AM05 run on triclinic Li2ZnSnS3Se in P1 finished: formation energy from the elements = -0.9 eV/atom
rev-vdW-DF2 run on LaYRu2Ge2Si4 in Amm2 finished: DOS within ~0.2 eV of EF = 0.381 states/eV per atom
SevenNet-0+D3(BJ) (machine-learned potential) run on rhombohedral CaHfO3 in R3c (remark: without LO-TO splitting) finished: highest phonon wavenumber at q = 0 (without LO–TO splitting) = 778 cm^-1
HISS run on B1 InAs, +2% biaxial strain in the (001) plane finished: mean atomic volume = 23 Å³/atom; vs measured: unstrained InAs (F-43m): volume = 27.79 Å³/atom (diffraction)